Substitutional Sb on the Zr site in a sheet of ZrTiNTe₂ (1 in 7) was studied in DFT (PBEsol), where its unit-cell parameter a equals 3.357 Å, its geometric thickness (center to center of the outermost atoms) equals 6.625 Å, its ⟨dNN⟩ (dopant site, 3-fold coordination) equals 2.751 Å and its change in the in-plane area per atom equals -0.288 %.
In experiments on TmRbS2 (R-3m), a = 4.02, c = 22.838 Å. TmRbS₂ (space group R3̄m) was studied in DFT (PBEsol), where its unit-cell parameter a equals 4.002 Å and its lattice constant c equals 22.51 Å.
NiIrSi₂ (space group Pmn2₁) was studied in DFT (PBE), where its unit-cell parameter a equals 3.475 Å, its unit cell dimension b equals 5.265 Å, its lattice constant c equals 5.919 Å, its theoretical density equals 9.418 g/cm^3, its average nearest-neighbor distance equals 2.369 Å and its min. internuclear distance equals 2.361 Å.
Substitutional N on the C site (next to 3 Nb and 3 Ta) in NbTa₂C₃ (space group P3̄m1) (1 in 12) was studied in r2SCAN meta-GGA, where its unit-cell parameter a equals 3.160 Å, its lattice constant c equals 7.740 Å, its ⟨dNN⟩ (dopant site, 6-fold coordination) equals 2.284 Å and its relative change in volume per atom equals -0.264 %.
Experimentally, NiAs (P63/mmc) has a = 3.618, c = 5.034 Å (niccolite, 298 K, X-ray diffraction) and a density of 7.8 g/cm³ (niccolite). nickeline (NiAs) (space group P63/mmc) was studied in DFT (PBEsol), where its unit-cell parameter a equals 3.601 Å, its lattice constant c equals 4.951 Å, its theoretical density equals 7.983 g/cm^3, its average nearest-neighbor distance equals 2.419 Å and its min. internuclear distance equals 2.419 Å.
Within r2SCAN meta-GGA, O substituting for S in ThSiS (space group I4/mmm) (1 in 10) is found to have a unit-cell parameter a of 3.866 Å, a lattice constant c of 17.30 Å, a ⟨dNN⟩ (dopant site, 5-fold coordination) of 2.813 Å and a relative change in volume per atom of -1.893 %.
A sheet of As2S3 was studied in DFT (PBE) (remark: doubtful), where its unit-cell parameter a equals 4.588 Å.
Within r2SCAN meta-GGA, substitutional Ga on the Cd site in CdCr₂S₄ (cadmium chromium sulfide) (space group I4₁/amd) (1 in 4) is found to have a unit-cell parameter a of 7.234 Å, a lattice constant c of 10.26 Å, a ⟨dNN⟩ (dopant site, 4-fold coordination) of 2.331 Å and a relative change in volume per atom of -1.311 %.
Substitutional Ag on the Li site in alpha-LiSiNO (1 in 8) was studied in DFT (PBEsol), where its unit-cell parameter a equals 5.235 Å, its unit cell dimension b equals 6.479 Å, its lattice constant c equals 4.783 Å, its ⟨dNN⟩ (dopant site, 3-fold coordination) equals 2.240 Å and its relative change in volume per atom equals 3.223 %.
Se substituting for Sb (next to 2 Al and 2 Ga) in GaAl2Sb3 (space group Imm2) (1 in 15) was studied in DFT (PBEsol), where its unit-cell parameter a equals 4.353 Å, its unit cell dimension b equals 13.00 Å, its lattice constant c equals 6.140 Å, its ⟨dNN⟩ (dopant site, 4-fold coordination) equals 2.606 Å and its relative change in volume per atom equals -0.416 %.
Within DFT (PBEsol), Bi substituting for Te in a sheet of MoSTe (1 in 12) is found to have a unit-cell parameter a of 3.323 Å, a geometric thickness (center to center of the outermost atoms) of 3.570 Å, a ⟨dNN⟩ (dopant site, 3-fold coordination) of 2.861 Å and a change in the in-plane area per atom of 0.578 %.
ordered Al₀.₅Ga₀.₅P (space group P4̄m2) was studied in DFT (PBE), where its unit-cell parameter a equals 3.896 Å and its lattice constant c equals 5.502 Å.
Substitutional Se on the P site (site 1 of 2) in ordered AlP₀.₅As₀.₅ (space group R3m) (1 in 8) was studied in DFT (PBEsol), where its unit-cell parameter a equals 3.956 Å, its lattice constant c equals 38.51 Å, its ⟨dNN⟩ (dopant site, 4-fold coordination) equals 2.540 Å and its relative change in volume per atom equals 0.382 %.
Experimentally, BN (P63mc) has a = 2.553, c = 4.228 Å (wurtzite, XRD) and a density of 3.48 g/cm³ (wurtzite, 300 K). w-boron nitride (space group P6₃mc) was studied in r2SCAN meta-GGA, where its unit-cell parameter a equals 2.547 Å, its lattice constant c equals 4.212 Å, its theoretical density equals 3.485 g/cm^3, its average nearest-neighbor distance equals 1.562 Å and its min. internuclear distance equals 1.562 Å.
Experimentally, Cr3Si (Pm-3n) has a = 4.55 Å (Cr3Si type (A15)). A15 trichromium silicide was studied in r2SCAN meta-GGA, where its unit-cell parameter a equals 4.472 Å.
Within DFT (PBEsol), a freestanding sheet of GeSb₂Te₄ (GST124) is found to have a unit-cell parameter a of 4.190 Å and a geometric thickness (center to center of the outermost atoms) of 10.93 Å.
In the lab, TlInTe2 (I4/mcm) shows a = 8.478, c = 7.186 Å (diffraction). Within r2SCAN meta-GGA, TlSe-type thallium indium ditelluride is found to have a unit-cell parameter a of 8.658 Å and a lattice constant c of 7.280 Å.
Co substituting for Si in Ni2GeSi (space group Pmc21) (12.5% Co) was studied in DFT (PBE), where its unit-cell parameter a equals 3.314 Å, its unit cell dimension b equals 5.819 Å, its lattice constant c equals 5.370 Å, its ⟨dNN⟩ (dopant site, 8-fold coordination) equals 2.543 Å and its relative change in volume per atom equals -0.226 %.
Within DFT (PBE), substitutional Ge on the Al site in ordered Sc₀.₆Al₀.₄N (space group R3̄m) (1 in 8) is found to have a unit-cell parameter a of 3.077 Å, a lattice constant c of 37.83 Å, a ⟨dNN⟩ (dopant site, 6-fold coordination) of 2.103 Å and a relative change in volume per atom of 0.273 %.
In experiments on CaV2O6 (C2/m), a = 10.049, b = 3.671, c = 7.033 Å (powder XRD, on the paper's own axes). Within DFT (PBEsol), CaV₂O₆ (calcium metavanadate) (space group C2/m) is found to have a unit-cell parameter a of 10.33 Å, a unit cell dimension b of 3.620 Å, a lattice constant c of 7.172 Å, a theoretical density of 3.019 g/cm^3, an average nearest-neighbor distance of 1.777 Å and a conventional unit-cell parameter β of 102.5 degrees.
CoRuSi₂ (space group P4/mmm) was studied in DFT (PBEsol), where its unit-cell parameter a equals 2.877 Å and its lattice constant c equals 5.522 Å.
Within DFT (PBEsol), substitutional Bi on the Ge site (4-fold site) in ordered Sn₁.₅Ge₁.₅N₄ (space group Imm2) (1 in 6) is found to have a unit-cell parameter a of 6.170 Å, a unit cell dimension b of 6.277 Å, a lattice constant c of 8.772 Å, a ⟨dNN⟩ (dopant site, 4-fold coordination) of 2.218 Å and a relative change in volume per atom of 4.518 %.
Zr substituting for Hf (next to 6 C) in Hf4C3N (space group R-3m) (under -0.5% of biaxial strain in the (0001) plane ({111} on the underlying cubic axes), 6.25% Zr) was studied in DFT (PBE), where its unit-cell parameter a equals 3.256 Å, its lattice constant c equals 32.18 Å, its ⟨dNN⟩ (dopant site, 6-fold coordination) equals 2.336 Å and its relative change in volume per atom equals 0.139 %.
Within DFT (PBE), substitutional N on the C site (site 3 of 3) in NbSi₅C₃Ge₃ (space group P3m1) (8.33% N) is found to have a unit-cell parameter a of 3.484 Å, a lattice constant c of 18.29 Å, a ⟨dNN⟩ (dopant site, 4-fold coordination) of 2.113 Å and a relative change in volume per atom of 0.961 %.
Substitutional C on the N site (site 1 of 6) in Al₅GaN₆ (space group Cm) (16.7% C) was studied in DFT (PBE), where its unit-cell parameter a equals 11.67 Å, its unit cell dimension b equals 3.111 Å, its lattice constant c equals 7.597 Å, its ⟨dNN⟩ (dopant site, 4-fold coordination) equals 1.992 Å and its relative change in volume per atom equals 2.961 %.
Within DFT (PBE), substitutional Sb on the Te site in cinnabar-phase cadmium telluride (1 in 12) is found to have a unit-cell parameter a of 4.643 Å, a lattice constant c of 10.35 Å, a ⟨dNN⟩ (dopant site, 4-fold coordination) of 2.804 Å and a relative change in volume per atom of -0.226 %.
Within DFT (PBEsol), HgCdSeTe (space group R3m) is found to have a unit-cell parameter a of 4.465 Å, a lattice constant c of 21.83 Å, a theoretical density of 6.870 g/cm^3, an average nearest-neighbor distance of 2.682 Å and a mean interatomic distance between selenium and its 4 nearest neighbouring atoms of 2.682 Å.
Within r2SCAN meta-GGA, ordered Ta₀.₂₅Nb₀.₇₅Se₂ (space group P2/m) is found to have a unit-cell parameter a of 5.886 Å, a unit cell dimension b of 3.490 Å and a lattice constant c of 13.12 Å.
Within DFT (PBE), Al₂Ga₂N₃As (space group P3m1) is found to have a unit-cell parameter a of 3.321 Å and a lattice constant c of 11.38 Å.
W₃GeSi₅ (space group Fmm2) was studied in DFT (PBE), where its unit-cell parameter a equals 4.599 Å, its unit cell dimension b equals 13.80 Å and its lattice constant c equals 7.937 Å.
Substitutional Se on the As site in Ga₃AsSb₂ (space group I4̄m2) (1 in 5) was studied in r2SCAN meta-GGA, where its unit-cell parameter a equals 4.262 Å, its lattice constant c equals 17.92 Å, its ⟨dNN⟩ (dopant site, 4-fold coordination) equals 2.630 Å and its relative change in volume per atom equals 1.420 %.
CuCoSi₂ (space group Pmn2₁) was studied in DFT (PBEsol), where its unit-cell parameter a equals 3.408 Å, its unit cell dimension b equals 5.114 Å, its lattice constant c equals 5.562 Å, its theoretical density equals 6.120 g/cm^3, its average nearest-neighbor distance equals 2.271 Å and its min. internuclear distance equals 2.259 Å.